- AgCu4NiSn2 (Amm2, No. 38), -0.5% equibiaxial strain in (100): PBEsol calculated E_gap 0.00 eV
- SnPbHf2O6 (Amm2, No. 38): PBE calculated E_gap 2.30 eV
- BaSrTi2O6 (Amm2, No. 38): GW (G0W0 from PBE) calculated E_gap 3.40 eV [experiment: Ba0.5Sr0.5TiO3 (alloy, Pm-3m): optical gap = 3.05 eV (film, spin-coated at 5500 rpm on Si(100), annealed 850 C, reflectance Tauc plot)]
- orthorhombic WTe2, +2% strain along [010], no Poisson relaxation: r2SCAN+D3(BJ) calculated E_gap 0.00 eV [experiment: WTe2 (6-layer polytype, Pmn21): band gap = 0.03 eV (film, doped, 2 layers, 10 K, ARPES)]
- WMoSe4 (P-6m2): SCAN calculated E_gap 1.03 eV [experiment: Mo0.5W0.5Se2 (monolayer, P63/mmc): optical gap = 1.57 eV (monolayer, 300 K, photoluminescence)]
- CoRuAl2 (P4/mmm, No. 123), ε_[001] = -1.5%, uniaxial: PBEsol calculated E_gap 0.00 eV
- Tl5AgSe3 (P-62m, No. 189): PBE calculated E_gap 0.00 eV
- Nb2Se3S, two-dimensional structure: HSE03 calculated E_gap 0.00 eV
- W3MoS4Se4 (Pmm2, No. 25), at p = 2 GPa: GLLB-SC calculated E_gap 1.00 eV
- LaBi2O4Cl (P4/mmm, No. 123), strained +2.25% in shear between [110] and [001]: LDA calculated E_gap 1.13 eV [experiment: unstrained LaBi2O4Cl (P21/c): band gap = 2.79 eV (powder, optical absorption edge)]
- W2Se3Te (P3m1, No. 156), ε_[11-20] = -1%, uniaxial: HSE06@PBE calculated E_gap 1.26 eV
- LaYV2O6 (P-3m1, No. 164), ferromagnetic order: PBEsol calculated E_gap 0.00 eV
- MgSiO3 (Ibam, No. 72): mBJ calculated E_gap 7.20 eV [experiment: MgSiO3 (enstatite, Pbca): band gap = 8.8 eV (300 K, normal-incidence specular reflectance)]
- TaZr2NbO8 (P-4m2): PBE calculated E_gap 0.00 eV
- LiAgSe (P4/nmm, No. 129): PBE+D3(BJ) calculated E_gap 0.42 eV
- KNaLi2Se2 (P4mm, No. 99), -2% equibiaxial strain in (001): SCAN calculated E_gap 2.72 eV
- SnSi2Ge3 (P3m1, No. 156): HSE06 calculated E_gap 0.00 eV
- SnZnO2 (P4mm, No. 99), at p = 1 GPa: HSE06@PBE calculated E_gap 1.58 eV
- Ta2RuFe (P4/mmm, No. 123): r2SCAN calculated E_gap 0.00 eV
- KNaPbN2 (P-4m2, No. 115), ε_[110] = +0.75%, uniaxial: PBE calculated E_gap 0.00 eV
- SnGeSe4 (P2/m), -1% uniaxial strain along [001]: PBE+D3(BJ) calculated E_gap 0.00 eV
- ThAu (Cmcm, No. 63), -3% equibiaxial strain in (001): r2SCAN+D4 calculated E_gap 0.00 eV
- AgAs2 (Pnnm, No. 58): PBE calculated E_gap 0.00 eV
- InAl5P2As4 (Pmm2): GW (G0W0 from PBE) calculated E_gap 1.81 eV